Highest zone-center phonon (calculated without LO-TO splitting), by material and method

### Suzuki-type Na6MnCl8
| source | value | notes |
|---|---|---|
| r2SCAN+U | 227 cm⁻¹ | calculated |
| measured | 208 cm⁻¹ | powder, Raman |

### defect chalcopyrite ZnGa2Se4 (I-4)
| source | value | notes |
|---|---|---|
| r²SCAN | 254 cm⁻¹ | calculated |
| PBEsol | 253.8 cm⁻¹ | calculated |
| PBE | 240.8 cm⁻¹ | calculated |
| measured | 259 cm⁻¹ | room-temperature Raman |

### 2H beta-GaSe
| source | value | notes |
|---|---|---|
| LDA | 315.6 cm⁻¹ | calculated |
| vdW-DF-cx | 303.7 cm⁻¹ | calculated |
| PBE+D3(BJ) | 303.7 cm⁻¹ | calculated |
| measured | 306.4 cm⁻¹ | hexagonal layered (beta), single crystal, Raman scattering |

### LuAsO4 (I41/amd)
| source | value | notes |
|---|---|---|
| HSE06 | 911 cm⁻¹ | calculated |
| r²SCAN | 890 cm⁻¹ | calculated |
| PBEsol | 867.2 cm⁻¹ | calculated |
| measured | 905 cm⁻¹ | polarised Raman |